r²SCAN gives ordered In2.5Al0.5N2Sb (space group P3m1, #156) a heat of formation of -0.16 eV atom⁻¹.
MACE-MPA-0 (machine-learned potential) predicts that VSi4C5 (space group R3m, #160) has a heat of formation of -0.18 eV atom⁻¹.
mBEEF predicts that Mg4Au3Pb (space group R-3m, #166) has a heat of formation of -0.55 eV atom⁻¹.
SevenNet-0 (machine-learned potential) gives Mo2WN (space group P6_3/mmc, #194) a heat of formation of -0.15 eV atom⁻¹.
r²SCAN predicts that W2Ru7Ir (space group P3m1, #156) has a heat of formation of 0.02 eV atom⁻¹.
RPA@r2SCAN gives GaSiGe2C3N (space group Pm, #6) a heat of formation of -0.07 eV atom⁻¹.
PBEsol predicts that Ca2Co2Cu (space group Immm) has a heat of formation of 0.12 eV atom⁻¹.
HSE06 gives AuCuZn4 (space group C2/m) a heat of formation of -0.14 eV atom⁻¹.
HSE06 predicts that ZrSn5Ga2O2 (space group Amm2) has a heat of formation of -0.40 eV atom⁻¹.
PBEsol gives Mg2SnSiAs4 (space group I-42m) a heat of formation of -0.24 eV atom⁻¹.
PBEsol predicts that AgSnBi (space group Cm, #8) has a heat of formation of 0.03 eV atom⁻¹.
PBEsol predicts that MgIrRuCoC (space group Pmmm, #47) has a heat of formation of -0.04 eV atom⁻¹.
SevenNet-l3i5 (machine-learned potential) gives ordered Ta0.5Nb0.5W0.5Mo0.5 (space group F-43m, #216) a heat of formation of -0.13 eV atom⁻¹.
PET-OMAD-S (machine-learned potential) gives Au2InGaTe4 (space group I-42m) a heat of formation of -0.14 eV atom⁻¹.
BEEF-vdW gives BaSrMg5Ag5 (space group Pmmm) (remark: doubtful: it includes the strain energy of another functional's geometry) a heat of formation of -0.21 eV atom⁻¹.
PBEsol predicts that Sc3As2Se (space group C2/m, #12) (C2/m ordering) has a heat of formation of -1.55 eV atom⁻¹.
r²SCAN gives Re13Fe3 (space group Amm2, #38) (remark: doubtful: it includes the strain energy of another functional's geometry) a heat of formation of 0.14 eV atom⁻¹.
PET-OMat-S (machine-learned potential) gives Rb4CuAgP2 (space group Cm, #8) a heat of formation of -0.30 eV atom⁻¹.
PET-MAD-S 1.6 (machine-learned potential) gives ordered Lu2Si0.5Ge0.5S (space group Cmmm, #65) a heat of formation of -1.56 eV atom⁻¹.
HSE06 gives ordered HgSnS0.5Te1.5 (space group Pmmm, #47) (remark: doubtful: it includes the strain energy of another functional's geometry) a heat of formation of -0.17 eV atom⁻¹.
As measured, HfPd (Cmcm) has a formation enthalpy of -134.8 kJ/mol, or -0.6986 eV/atom (high-temperature mixing calorimetry at 1400 K). PET-MAD-S 1.6 (machine-learned potential) predicts that HfPd (space group P4/nmm) has a heat of formation of -0.61 eV atom⁻¹.
PBEsol predicts that Cd3SnO (space group Pm-3m, #221) has a heat of formation of -0.16 eV atom⁻¹.
SG4 gives CuPd6Sb2 (space group P-62m, #189) a heat of formation of -0.34 eV atom⁻¹.
LAK predicts that SnSTe (space group P2_1/m, #11) (remark: doubtful: it includes the strain energy of another functional's geometry) has a heat of formation of -0.20 eV atom⁻¹.
r²SCAN gives Mn3Pd5 (space group P4/mmm) (spins ferromagnetic) a heat of formation of -0.42 eV atom⁻¹.
PBEsol gives CoSn2Si2 (space group C2/m, #12) a heat of formation of -0.01 eV atom⁻¹.
r²SCAN gives ordered In0.25Sc0.25Al0.5N (space group I-4m2, #119) a heat of formation of -1.12 eV atom⁻¹.
PBEsol gives CuSiPS (space group R3m, #160) a heat of formation of -0.37 eV atom⁻¹.
r²SCAN gives Ga4NPAs2 (space group I-42m, #121) a heat of formation of -0.33 eV atom⁻¹.
HSE06 gives NaScO2 (space group R-3m, #166) a heat of formation of -2.72 eV atom⁻¹.
WC gives ZrNb3WN5 (space group Imm2, #44) (remark: doubtful: it includes the strain energy of another functional's geometry) a heat of formation of -1.11 eV atom⁻¹.
PET-OMat-S (machine-learned potential) gives Cd2HgS2Te (space group Cm, #8) a heat of formation of -0.41 eV atom⁻¹.